1. CaPtCdSn [Amm2], +3% biaxial strain in the (010) plane: GGA-PBEsol longest distance from Sn to its first shell of neighbours 3.529 Å, strain normal to the (010) plane -2.881 %
2. HfZrTi2O8 [No. 47]: HSE06+D3(BJ) computed smallest direct gap 3.390 eV
3. antifluorite lithium oxide, +3.6% (110) biaxial strain: HSE06+D3(BJ) computed smallest direct gap 6.554 eV
4. CCTO (calcium copper titanate), +0.75% (111) biaxial strain: PET-OMat-S (machine-learned potential) volume 10 Å³ per atom; vs measured: unstrained CaCu3Ti4O12 (Im-3): volume = 10.15 Å³/atom (diffraction)
5. gamma-tungsten trioxide, +2% [010] uniaxial strain, lateral dimensions fixed: GGA-PBEsol mean distance to the nearest neighbour 1.811 Å, shortest distance from W to its first shell of neighbours 1.800 Å, longest distance from W to its first shell of neighbours 2.065 Å
6. Sr2VFeO5 [No. 42]: PBE+U largest spin moment on one atom 4.150 μB
7. GeSi2N4 [No. 160]: r²SCAN hole mass (harmonic mean over directions) 0.846 m_e
8. Dy5V3C [No. 63]: GGA-PBE lattice constant a 15.28 Å, lattice constant b 8.774 Å, lattice constant c 6.353 Å